First-principles data

r2SCAN+D3(BJ) run on RuO2 (Pa-3), Lu substituting for Ru, 1 in 8 finished: density of states within about 0.4 eV of the Fermi energy = 0.559 states/eV per atom
r2SCAN+D3(BJ)-ATM run on HfSnS4 (C2/m, #12), neutral S interstitial (S(i)), vs. pure elements, 36 atoms/cell finished: formation energy E_f = 0.78 eV
r2SCAN run on LaPtPdAl2 (P4/nmm, #129), neutral Al on the Pt site (Al(Pt)), simulation box of 30 atoms finished: average outward displacement of the defect's nearest neighbors = 0.101 Å, greatest distance moved by any host atom = 0.195 Å
vdW-DF2 run on BaSc2Pt2 (I4/mmm, #139), Zr at the Sc position (Zr(Sc)), 1/10 substitution (remark: doubtful: the average over energy may be far from the value at the Fermi level itself, and can even change the other way) finished: density of states within about 0.4 eV of the Fermi energy = 0.848 states/eV per atom
HSE03 run on RbTiSe2(001) (C2/c, #15), slab thickness = 5.5 Å (remark: doubtful: it includes the strain energy of another functional's geometry) finished: E_surf = 0.55 J/m^2
HISS run on CaY3 (P-6m2, #187), Sr at the Y position (Sr(Y)) (next to 12 Y), 1/27 substitution finished: density of states within about 0.4 eV of the Fermi energy = 1.325 states/eV per atom
HSE06 run on In3AlN2As2 (Cm, #8) finished: density of states within about 0.2 eV of the Fermi energy = 0.099 states/eV per atom
r2SCAN run on CeNi2P2 (I4/mmm, #139), neutral Ni on the P site (Ni(P)), simulation box of 25 atoms finished: average outward displacement of the defect's nearest neighbors = 0.064 Å, greatest distance moved by any host atom = 0.077 Å
HSE06 run on Cu5Hg2Ga (Fmmm, #69) finished: computed band-gap energy = 0.00 eV
LDA run on Ti8ZnSb2 (C2/m, #12) finished: density of states within about 0.4 eV of the Fermi energy = 1.166 states/eV per atom
HSE06 run on Sc3Pd2In3 (P-62m), neutral In-on-Sc antisite, 24-atom cell, from the pure elements (remark: doubtful: it includes the strain energy of another functional's geometry) finished: formation energy E_f = 1.46 eV
r2SCAN run on MgGa2SnO6 (P-3m1, #164), neutral Sn-site vacancy (V(Sn)), vs. pure elements, 40 atoms/cell finished: formation energy E_f = 10.26 eV
r2SCAN run on Hf6ZrCN6 (Cm, #8) finished: cell length a = 5.575 Å, unit cell dimension b = 3.221 Å, c = 18.48 Å
PBEsol+SOC run on CdGa4O7 (C2/c, #15), Hg at the Ga position (Hg(Ga)) (site 2 of 2), 1/8 substitution finished: total magnetization of the cell = 0.974 μ_B, largest atomic spin magnetic moment = 0.342 μ_B, largest absolute orbital contribution to an atom's magnetic moment = 0.035 μ_B
r2SCAN run on Mg6Ag2Ga (P-3m1, #164), neutral Ag on the Mg site (Ag(Mg)) (next to 4 Ag, 3 Ga and 7 Mg), simulation box of 36 atoms finished: density of states within about 0.4 eV of the Fermi energy = 0.274 states/eV per atom
HSE06+D3(BJ) run on La2PbI2 (P-3m1, #164), neutral I-site vacancy (V(I)), simulation box of 35 atoms finished: computed max. energy gap near EF = 0.526 eV, computed ε(lowest unoccupied) − ε(highest occupied) = 0.000 eV
r2SCAN run on Hf2TiPt9 (P4/mmm, #123) finished: cell length a = 3.980 Å, c = 11.93 Å
r2SCAN run on ordered HgS0.5Se0.5(110) (I-42d, #122), slab thickness = 8.5 Å finished: computed band-gap energy = 0.91 eV
PBEsol run on YScAu2Ga2, (11-20) surface slab, thickness ≈ 9 Å, Cu substituted for the outermost Au finished: work function Φ = 4.19 eV
HSE06 run on Ni2ZnPb4 (C2/m, #12) finished: computed band-gap energy = 0.00 eV
PBEsol run on ordered Sn0.1Ge0.9 (I-4m2, #119), Al at the Sn position (Al(Sn)), 1/5 substitution finished: density of states within about 0.4 eV of the Fermi energy = 0.108 states/eV per atom
HSE06 run on YIr4Ga6, (001) surface slab, around 9 Å in thickness, indices relative to the ordered structure's axes, outermost Ga exchanged for Ge finished: computed band-gap energy = 0.00 eV
GLLB-SC run on Y2SSe2(010) (Immm, #71), slab thickness = 5.6 Å finished: computed min. direct gap = 3.514 eV
PBEsol run on Ga3Al2AsNP3 (C222_1, #20) finished: atomic volume = 18.3 Å^3/atom
GAM run on Ti4IrAu (P4/mmm), (110) surface, 8.6 Å film finished: work function Φ = 3.90 eV
r2SCAN run on Zr2CoGe(010) (P2_1/m, #11), slab thickness = 11.2 Å finished: work function Φ = 3.75 eV
PET-OMat-S (machine-learned potential) run on KHoS2 (R-3m, #166) (remark: not the ground state) finished: atomic volume = 25.9 Å^3/atom; vs experiment: volume = 25.39 Å³/atom (303 K, diffraction)
HSE06 run on monoclinic Ba2BiTaO6, H at the O position (H(O)) (4-fold site), 1/18 substitution finished: cell length a = 10.48 Å, unit cell dimension b = 5.976 Å, c = 6.190 Å, avg. dopant–NN distance = 1.969 Å, lattice volume change on a per-atom basis = 1.595 %
LDA run on IrNi3CuAl5(110) (P4mm, #99), slab thickness = 6.2 Å (remark: doubtful: it includes the strain energy of another functional's geometry) finished: E_surf = 2.07 J/m^2
HSE06 run on RbSbO2(001) (C2/c, #15), slab thickness = 4.7 Å finished: ionization energy = 5.05 eV
PBEsol+DMFT run on Ti2Nb2CN3 (P4mm), (110) surface, 8.7 Å film finished: computed band-gap energy = 0.00 eV
N12 run on ScHCl (R-3m), sheet, 2 layers finished: work function Φ = 3.82 eV